First-principles data

PBEsol gives Ru2Co2PdNi3 in Pmm2 (on the lattice of Fe2Co2PdNi3) an average nearest-neighbor distance of 2.478 Å and an average of the 12 shortest interatomic distances from the Ru site of 2.511 Å.
revPBE gives NaAg$_2$ in Fd$\bar{3}$m (external pressure of 2.5 GPa) a D(E) averaged from about 0.2 eV below to about 0.2 eV above E$_F$ of 0.267 states/eV per atom.
MACE-MPA-0 (machine-learned potential) predicts that GaAl in Aem2 has a G$_{VRH}$ of 15.84 GPa, an E$_{VRH}$ of 43.52 GPa, a Poisson's ratio from the Hill-averaged bulk and shear moduli of 0.374, a longitudinal wave speed c$_L$ in a polycrystal of 4.399 km/s, a S-wave velocity of the polycrystalline material of 1.976 km/s and a Debye temperature (elastic) of 245.3 K.
PBEsol predicts that Hf$_2$ZrTiO$_8$ in P2 (-0.8% uniaxial strain parallel to [001]) (remark: doubtful) has a harmonic average of the effective mass of holes over crystal directions of 2.690 m_0.
r2SCAN predicts that Zr$_3$Ge$_3$N$_8$ in R3 ((0001) in-plane biaxial strain of +2%) has a cell volume per atom of 13 Å³/atom.
PBEsol gives rock-salt ZrN a D(E) averaged from about 0.2 eV below to about 0.2 eV above E$_F$ of 0.340 states/eV per atom and an average v$_F$ of 10.05 10⁵ m/s.
PBEsol predicts that FeCoP in Pnma has a D(E) averaged from about 0.4 eV below to about 0.4 eV above E$_F$ of 0.680 states/eV per atom, a DOS spin polarization near E$_F$ of -50.51 % and a largest atomic spin magnetic moment of 1.648 μB.
PBE gives B$_2$NP in R3m a cell volume per atom of 9 Å³/atom.
GLLB-SC predicts that BaPbTi2O6 in I4mm (+1.6% biaxial strain in the (001) plane) (remark: doubtful) has an electron band mass of 0.90 m_0.
rev-vdW-DF2 gives CdCoCl$_4$ in C2/m ((100) in-plane biaxial strain of +2.4%) a net spin moment of 0.5 Bohr magnetons per atom.
PBEsol gives ScAu$_2$ in P6/mmm (external pressure of 3 GPa) a Debye temperature (elastic) of 156.6 K.
HSE06 gives a 2D form of SnIn$_2$Te$_4$ (remark: doubtful: this k-mesh is coarse for a metal) a workfunction of 5.4 eV.
PBEsol gives HfSi$_3$C$_2$Ge$_2$ in Amm2 a theoretical band gap of 0.0 eV.
rev-vdW-DF2 predicts that GeBi$_2$Sb$_2$I$_2$ in R$\bar{3}$m ((0001) in-plane biaxial strain of -2.4%) has a cell volume per atom of 33 Å³/atom.
PBE+D3(BJ) predicts that VAsBr in P3m1 (-1% uniaxial strain parallel to [1$\bar{1}$00]) has a net spin moment of 0.2 Bohr magnetons per atom.
As measured, Sb2Te3 (R-3m) has a volume of 31.97 Å³/atom (302 K, diffraction). PBE+D3(BJ) predicts that Sb$_2$Te$_3$ in R$\bar{3}$m has a cell volume per atom of 32 Å³/atom.
LDA predicts that ZrTiSiGe in Pmm2 has a lattice constant a of 3.700 Å, a b-axis lattice constant of 7.396 Å, a unit cell dimension c of 4.757 Å, a density of 6.118 g/cm³ and an average nearest-neighbor distance of 2.604 Å.
PBE+D3(BJ) gives PtSTe in R3m an average v$_F$ of 3.377 10⁵ m/s.
HSE06@PBE gives ordered Ge$_{1.5}$Si$_{1.5}$N$_4$ in Pm a theoretical band gap of 4.9 eV.
Experiment gives NaSb (monoclinic, P21/c) a density of 4.03 g/cm³ (calculated from crystal structure). PBEsol predicts that NaSb in P4/mmm has a lattice constant a of 3.237 Å, a unit cell dimension c of 4.806 Å, a density of 4.771 g/cm³, an average nearest-neighbor distance of 3.237 Å, a shortest Sb nearest-neighbour distance of 3.237 Å and a longest Sb–neighbour distance in the first coordination sphere of 3.319 Å.
r2SCAN gives Ge6Sn2Se7Te in Pm (+1.5% biaxial strain in the (001) plane) a longest Se–neighbour distance in the first coordination sphere of 3.262 Å and a (001) out-of-plane strain of -1.807 %.
In the lab, CdSiAs2 (I-42d) shows a band gap of 1.51 eV (chalcopyrite). PBEsol predicts that chalcopyrite CdSiAs$_2$ has a theoretical smallest direct gap of 0.602 eV.
PBEsol gives Al$_5$P$_2$As$_2$Sb in Imm2 (remark: doubtful) a harmonic average of the effective mass of holes over crystal directions of 0.397 m_0.
Experimentally, unstrained SnS (Pnma) has a Poisson's ratio of 0.251 (polycrystal, 97% dense, ultrasonic longitudinal and transverse speeds), a longitudinal speed of sound of 3715 m/s (ultrasonic pulse echo) and a transverse speed of sound of 1701 m/s (ultrasonic pulse echo). Experimentally, unstrained SnS (phase not stated) has a Debye temperature of 270 K (80 K). LDA gives SnS in Fm$\bar{3}$m (keeping the PbS lattice) a Poisson's ratio from the Hill-averaged bulk and shear moduli of 0.225, a longitudinal wave speed c$_L$ in a polycrystal of 4.331 km/s, a S-wave velocity of the polycrystalline material of 2.579 km/s and a Debye temperature (elastic) of 292.7 K.
PBEsol predicts that Pb$_2$HfTiO$_6$ in Pmm2 has a formation energy of -2.5 eV atom⁻¹.
PBE gives Al$_2$LuYO$_6$ in Pmma a formation energy of -3.3 eV atom⁻¹.
PBEsol predicts that Ni$_3$AgIn$_6$ in P3m1 ((11$\bar{2}$0) in-plane biaxial strain of -1.2%) has a (11$\bar{2}$0) out-of-plane strain of 1.053 %.
SevenNet-0 (machine-learned potential) predicts that TiNiAl$_2$ in I4/mmm (remark: without LO-TO splitting) has a top zone-centre optical mode of 258 cm-1.
WC predicts that ordered Al$_{1.5}$Ga$_{0.5}$S$_3$ in R3 (+0.75% uniaxial strain parallel to [0001]) has a theoretical band gap of 1.8 eV.
PBE predicts that Ta6O13 in C2/m (+0.8% biaxial strain in the (001) plane) has a lattice constant a of 12.38 Å, a b-axis lattice constant of 4.095 Å, a unit cell dimension c of 10.59 Å, a density of 8.124 g/cm³, an average nearest-neighbor distance of 1.947 Å and a shortest Ta nearest-neighbour distance of 1.814 Å.
rVV10 gives CrNbSe4 in P-6m2 (remark: doubtful) a lowest ω$_{opt}$(Γ) (< 0 if imaginary) of 20.49 cm-1.
LAK gives Al4Sb3As in P-43m an electron band mass of 0.19 m_0.